DFT results

NaPCO [R3m] | DFT-PBEsol | ΔHf: -0.46 eV atom⁻¹
AlBNP [P3m1], -1% uniaxial strain along [1-100] | DFT-PBEsol | mean ε_trans: 0.170 %
PtK2Br4 [P4/mmm], -2% biaxial strain in the (001) plane | DFT (r2SCAN) | E_strain: 3.030 meV/atom | average of the two in-plane principal stresses (tension taken as positive): -0.707 GPa
antifluorite Rb2Se | DFT-PBE | calculated bandgap: 1.90 eV
TaRu2Ti [P4/mmm] | DFT-PBEsol | ΔHf: -0.53 eV atom⁻¹
Al3AgCo [P3m1] | DFT-PBEsol | N(E) within ~0.2 eV of EF: 0.267 states/eV per atom
NaN3 [R-3m] | DFT-PBEsol | average volume per atom: 14.6 Å3/atom
MoTa2N3 [P-62m] | MACE-MPA-0 (machine-learned potential) | ΔHf: -0.78 eV atom⁻¹
SiSn [P-6m2], -2.4% biaxial strain in the (0001) plane | PET-OMat-S+D3(BJ) (machine-learned potential) | E_strain: 14.33 meV/atom | average of the two in-plane principal stresses (tension taken as positive): -3.656 GPa
BiSc4Sb3 [Pm-3m] | DFT-PBEsol | Voigt–Reuss–Hill shear modulus: 35.50 GPa | E_VRH: 91.06 GPa | maximum phonon frequency at Γ (simulation cell): 217.6 cm⁻¹ | energy relative to the composition-weighted average of ScSb and ScBi in their Fm-3m forms: 3.872 meV/atom | Poisson's ratio νH in the Hill approximation: 0.283 | isotropic aggregate VP: 4.320 km/s
HfTaC2 [P-3m1] | DFT (r2SCAN) | ΔHf: -0.52 eV atom⁻¹
AlGaP2 [P3m1], +2% uniaxial strain along [0001] | DFT-PBEsol | speed of sound (shear waves, polycrystal): 3.867 km/s | ΘD (elastic): 466.8 K
zinc-blende AlP [F-43m], +2.25% shear strain between [001] and [110] | PBE+D4 | E_strain: 1.990 meV/atom | shear stress: 1.401 GPa
Al2CuNi [P4/mmm] | PET-OMat-S (machine-learned potential) | Voigt–Reuss–Hill shear modulus: 55.80 GPa | E_VRH: 147.4 GPa | elastic modulus C11: 170.0 GPa | elastic modulus C12: 123.2 GPa | elastic modulus C13: 121.0 GPa | elastic modulus C33: 163.5 GPa
ZrVGe2 [P4/mmm] | DFT-PBEsol | N(E) within ~0.2 eV of EF: 0.812 states/eV per atom | Fermi-surface average of vF: 2.535 10⁵ m/s | spin polarisation in the vicinity of the Fermi level: 28.19 % | Voigt–Reuss–Hill shear modulus: 33.53 GPa | E_VRH: 91.76 GPa | elastic modulus C11: 161.9 GPa
AlB2-type ScB2 [P6/mmm], at 5 GPa | PET-OMAD-S (machine-learned potential) | Voigt–Reuss–Hill shear modulus: 192.1 GPa | E_VRH: 430.6 GPa | elastic modulus C11: 494.6 GPa | elastic modulus C12: 56.53 GPa | elastic modulus C13: 67.21 GPa | elastic modulus C33: 351.0 GPa; vs experiment: ScB2 (P6/mmm) at ambient pressure: Young's modulus 480 GPa (experiment quoted from Levchenko et al.)